Simulation summary

Task: estimate the PBE result for ZnSiN2 (space group R-3m, #166) (+1.6% biaxial strain in the (0001) plane).
Answer: electron effective mass 0.43 electron masses

Q: What does LDA give for ordered Sc0.25Al0.75N (space group Pm-3m, #221)?
A: The volume is 9.0 Å³ per atom.

Q: What does vdW-DF-cx give for AlB2-type MgB2 (space group P6/mmm, #191) (+1.6% uniaxial strain along [0001], other dimensions held)?
A: The density of states within about 0.2 eV of the Fermi level is 0.239 states/eV per atom, the mean Fermi velocity is 8.222 10⁵ m/s, the energy relative to the unstrained cell is 2.369 meV/atom and the uniaxial stress, positive in tension is 4.343 GPa.

Q: What does PBEsol give for AlGaLi (space group P63/mmc, #194)?
A: The volume is 16.6 Å³ per atom.

Q: What does PBEsol give for half-Heusler NiMgSb?
A: The volume is 18.1 Å³ per atom.

Task: estimate the PET-OMAD-S (machine-learned potential) result for BAlPSb (space group P3m1, #156).
Answer: bulk modulus 87 GPa

Task: estimate the PBEsol result for MoTaCN (space group P3m1, #156).
Answer: formation energy -0.54 eV per atom

Task: estimate the SevenNet-l3i5 (machine-learned potential) result for MgGeN2 (space group P3m1, #156).
Answer: volume 12.3 Å³ per atom

Task: estimate the PBEsol result for B2 AlIr.
Answer: electron-phonon coupling constant λ 0.102 and electrons' mean free path at 300 K 111.5 nm

Task: estimate the revPBE result for MoTi (space group Cmme, #67).
Answer: density of states within about 0.2 eV of the Fermi level 1.425 states/eV per atom and mean Fermi velocity 2.856 10⁵ m/s

Q: What does PBEsol give for anatase HfO2 (space group I41/amd) (remark: without LO-TO splitting)?
A: The highest zone-center phonon is 656 cm⁻¹.
Measurements on HfO2 (monoclinic, P21/c) find a highest zone-centre phonon of 774 cm⁻¹ (highest Raman-active mode, Raman spectroscopy).

Task: estimate the PBEsol result for ZnGa2O4 (space group Fd-3m) (on the lattice of ZnAl2O4).
Answer: mean distance to the nearest neighbour 1.912 Å and mean distance from the Ga site to its 6 nearest neighbours 1.944 Å

Task: estimate the PBE result for W7Mo (space group Pm-3) (remark: doubtful).
Answer: density of states within about 0.2 eV of the Fermi level 0.324 states/eV per atom

Task: estimate the LDA result for GaCaGeH (space group P3m1, #156).
Answer: calculated band gap 0.22 eV

Task: estimate the CHGNet 0.3.0 (machine-learned potential) result for AlB2-type ZrB2 (space group P6/mmm).
Answer: volume 10.3 Å³ per atom
When it is measured, the volume is 10.18 Å³/atom (diffraction).

Q: What does PBEsol give for Ag2SiO3 (space group Cmcm)?
A: The volume is 14.2 Å³ per atom.
Measurements on Ag2SiO3 (P212121) find a volume of 13.35 Å³/atom (diffraction).

Task: estimate the LDA result for HfZr3Al2C2 (space group P3m1).
Answer: density of states within about 0.2 eV of the Fermi level 0.334 states/eV per atom

Task: estimate the LDA result for cubic SrCl2 (+3% biaxial strain in the (001) plane, other dimensions held).
Answer: energy relative to the unstrained cell 15.08 meV/atom and mean in-plane stress, positive in tension 2.821 GPa

Task: estimate the PBEsol result for fluorite-type CoSi2 (space group Fm-3m) (+1.5% uniaxial strain along [001]).
Answer: volume 12.5 Å³ per atom
When unstrained CoSi2 (Fm-3m) is measured, the volume is 12.87 Å³/atom (diffraction).

Task: estimate the PET-OMAD-S (machine-learned potential) result for InI (space group Cmcm) (at 4 GPa) (remark: without LO-TO splitting).
Answer: highest zone-center phonon 122 cm⁻¹

Q: What does PBEsol give for B4 ZnO?
A: The volume is 11.8 Å³ per atom.
When ZnO (P63mc) is measured, the volume is 11.80 Å³/atom (diffraction).

Q: What does PBEsol give for CsCl-type MgAu?
A: The density of states within about 0.2 eV of the Fermi level is 0.276 states/eV per atom, the mean Fermi velocity is 13.07 10⁵ m/s, the shear modulus (Hill average) is 33.62 GPa, the Young's modulus (Hill average) is 90.14 GPa, the elastic constant C11 is 113.2 GPa and the elastic constant C12 is 84.76 GPa.

Task: estimate the PBE+D3(BJ) result for K2S (space group Fm-3m) (remark: doubtful).
Answer: hole mass (harmonic mean over directions) 3.146 m_e

Task: estimate the PBEsol result for Mo3Nb (space group P2/m, #10).
Answer: bulk modulus 256 GPa

Task: estimate the r2SCAN result for Ga2BP3 (space group P3m1, #156).
Answer: volume 17.6 Å³ per atom

Q: What does PBEsol give for hcp Lu?
A: The density of states within about 0.2 eV of the Fermi level is 1.638 states/eV per atom, the mean Fermi velocity is 3.048 10⁵ m/s, the shear modulus (Hill average) is 35.40 GPa, the Young's modulus (Hill average) is 86.01 GPa, the elastic constant C11 is 99.34 GPa and the elastic constant C12 is 30.08 GPa.
In the lab, it shows a shear modulus of 27.2 GPa (hcp), a Young's modulus of 68.4 GPa (hcp, 300 K), a C11 of 86.2 GPa (single crystal) and a C12 of 32 GPa (hcp, single crystal, 300 K).

Q: What does PBE give for Al2RhIr (space group P4/mmm, #123) (remark: doubtful)?
A: The density of states within about 0.4 eV of the Fermi level is 0.284 states/eV per atom.

Task: estimate the r2SCAN result for Al2Ta3Ti3 (space group R32, #155).
Answer: volume 16.9 Å³ per atom

Q: What does HSEsol give for anatase TiO2 (space group I41/amd) (at 4.5 GPa)?
A: The calculated smallest direct gap is 3.890 eV.
In experiments on TiO2 (anatase, I41/amd) at ambient pressure, the smallest direct gap is 3.98 eV (experiment quoted from earlier work).

Q: What does r2SCAN give for Heusler Ni2LiGe?
A: The bulk modulus is 151 GPa.

Q: What does PET-OMAD-S (machine-learned potential) give for NbVC (space group P3m1, #156) (on the lattice of TaNbC)?
A: The shear modulus (Hill average) is 50.51 GPa, the Young's modulus (Hill average) is 132.9 GPa, the elastic constant C11 is 266.4 GPa, the elastic constant C12 is 60.07 GPa, the elastic constant C13 is 54.69 GPa and the elastic constant C33 is 216.9 GPa.

Q: What does PBEsol give for ThCr2Si2-type Co2LaSi2 (remark: without LO-TO splitting)?
A: The highest zone-center phonon is 388 cm⁻¹.